Computed values

compound, symmetry, case, measured, theory, result
NbTa2N3, "P-6, No. 174", -, -, PBE, a 5.236 angstrom; length of lattice vector c 2.921 angstrom
ZnMgTe2, "P3m1, No. 156", -, -, PBE, a 4.470 angstrom; length of lattice vector c 14.77 angstrom; density 4.481 g/cm3; average nearest-neighbor distance 2.725 angstrom; minimum nearest-neighbour distance 2.684 angstrom
L21 AlRu2Ti, -, "Hf_Ti defect, 1/8 substitution", -, PBEsol, "a 6.049 angstrom; doped-site bond distance d_avg, averaged over the 8 nearest neighbours 2.661 angstrom; atomic volume change ΔΩ/Ω_0 1.165 %"
TiHfC2, "R-3m, No. 166", "N_C defect, 1/14 substitution", -, r²SCAN, "a 3.176 angstrom; length of lattice vector c 15.49 angstrom; doped-site bond distance d_avg, averaged over the 6 nearest neighbours 2.249 angstrom; atomic volume change ΔΩ/Ω_0 -0.474 %"
BiNaTe2, "R3m, No. 160", "Mg_Na defect, 12.5% Mg-doped", -, PBEsol, "a 5.232 angstrom; length of lattice vector c 19.58 angstrom; doped-site bond distance d_avg, averaged over the 4 nearest neighbours 2.809 angstrom; atomic volume change ΔΩ/Ω_0 -3.002 %"
MoTiN2, "P-6, No. 174", -, -, PBEsol, a 5.044 angstrom; length of lattice vector c 5.618 angstrom; density 6.916 g/cm3; average nearest-neighbor distance 1.998 angstrom; average bond length from Mo to its 6 closest atoms 2.102 angstrom
Ge11Si3, "P1, No. 1", "Sb_Ge defect (site 6 of 11), 1/22 substitution", -, r²SCAN, "a 4.022 angstrom; cell length b 6.956 angstrom; length of lattice vector c 11.96 angstrom; doped-site bond distance d_avg, averaged over the 4 nearest neighbours 2.643 angstrom; atomic volume change ΔΩ/Ω_0 2.799 %"
niobium(IV) carbide, "F-43m, No. 216", -, "NbC (fcc, Fm-3m): density 7.8 g/cm³ (pyrolytic deposit)", PBEsol, a 4.800 angstrom; density 6.300 g/cm3; average nearest-neighbor distance 2.079 angstrom; minimum nearest-neighbour distance 2.079 angstrom
GaReBe4, "F-43m, No. 216", "Li_Ga defect, 1/8 substitution", -, PBEsol, "a 6.165 angstrom; doped-site bond distance d_avg, averaged over the 16 nearest neighbours 2.591 angstrom; atomic volume change ΔΩ/Ω_0 -0.282 %"
Nb2C, -, "(100) film, about 11 Å thick", -, PBEsol, a 3.073 angstrom; cell length b 4.949 angstrom; average nearest-neighbor distance 2.135 angstrom; separation of the outermost nuclei along the surface normal 9.432 angstrom
LaAlSi, I41md, "Ge substituting for Si, 1 in 10", -, PBEsol, "a 4.278 angstrom; length of lattice vector c 14.61 angstrom; doped-site bond distance d_avg, averaged over the 3 nearest neighbours 2.475 angstrom; atomic volume change ΔΩ/Ω_0 0.245 %"
CaAg, Cmcm, -, "a = 4.058, b = 11.457, c = 4.654 Å (diffraction, on the paper's own axes)", r²SCAN, a 4.115 angstrom; cell length b 11.32 angstrom; length of lattice vector c 4.618 angstrom
TiZr2N3, "P-3m1, No. 164", "Ta_Zr defect, 1/8 substitution", -, PBEsol, "a 3.133 angstrom; length of lattice vector c 7.656 angstrom; doped-site bond distance d_avg, averaged over the 6 nearest neighbours 2.201 angstrom; atomic volume change ΔΩ/Ω_0 -1.118 %"
MoWS2Se2, "P3m1, No. 156", "Sc_Mo defect, 1/4 substitution", -, PBE+D3(BJ), "a 3.260 angstrom; length of lattice vector c 12.34 angstrom; doped-site bond distance d_avg, averaged over the 6 nearest neighbours 2.549 angstrom; atomic volume change ΔΩ/Ω_0 2.069 %"
indium pyrosilicate, "C2/m, No. 12", -, "a = 6.626, b = 8.604, c = 4.707 Å (single crystal, 300 K, single-crystal X-ray diffraction, on the paper's own axes)", PBE, a 6.716 angstrom; cell length b 8.744 angstrom; length of lattice vector c 4.757 angstrom
TaNbP2, Cm, -, -, PBE, a 11.90 angstrom; cell length b 3.336 angstrom; length of lattice vector c 6.690 angstrom
rock-salt stannous sulfide, -, -, "a = 5.8 Å (NaCl type, 298 K); SnS (Pnma): density 5.08 g/cm³ (288 to 298 K)", r²SCAN, a 5.804 angstrom; density 5.122 g/cm3; average nearest-neighbor distance 2.902 angstrom; average bond length from S to its 6 closest atoms 2.902 angstrom
Zn2Cd2S3Te, "P3m1, No. 156", "In_Zn defect (next to 4 S), 25% In-doped", -, r²SCAN, "a 4.156 angstrom; length of lattice vector c 13.89 angstrom; doped-site bond distance d_avg, averaged over the 4 nearest neighbours 2.633 angstrom; atomic volume change ΔΩ/Ω_0 5.649 %"
antimonselite (antimony(III) selenide), -, -, "a = 11.77, b = 3.962, c = 11.62 Å (diffraction, on the paper's own axes)", r2SCAN+D3(BJ), a 12.01 angstrom; cell length b 3.986 angstrom; length of lattice vector c 11.53 angstrom
MnNbGe4, "C2/m, No. 12", -, -, PBE, a 9.006 angstrom; cell length b 3.383 angstrom; length of lattice vector c 6.552 angstrom; density 7.822 g/cm3; average nearest-neighbor distance 2.670 angstrom; lattice parameter β (conventional cell) 111.2 degrees
In6N5P, Cm, "Ge substituting for In (site 4 of 6), 1 in 18", -, PBE, "a 13.55 angstrom; cell length b 3.649 angstrom; length of lattice vector c 8.698 angstrom; doped-site bond distance d_avg, averaged over the 4 nearest neighbours 2.042 angstrom; atomic volume change ΔΩ/Ω_0 -1.003 %"
GeSb2Se2Te2, -, free-standing 2D crystal, -, PBE, a 4.145 angstrom; average nearest-neighbor distance 2.880 angstrom; separation of the outermost nuclei along the surface normal 10.99 angstrom; average bond length from Ge to its 3 closest atoms 2.674 angstrom
MgSrSe2, "R-3m, No. 166", -1.5% biaxial strain in the (0001) plane ({111} of the parent cubic lattice), -, PBEsol, a 4.063 angstrom; length of lattice vector c 20.40 angstrom
NbTaLi2O6, "R-3, No. 148", -, -, PBEsol, a 5.166 angstrom; length of lattice vector c 13.72 angstrom